At the rev-vdW-DF2 level, Ru (space group R-3m) shows a calculated band gap of 0.0 eV. As measured, Ru (P63/mmc) has a band gap of 0 eV (a metal, no gap).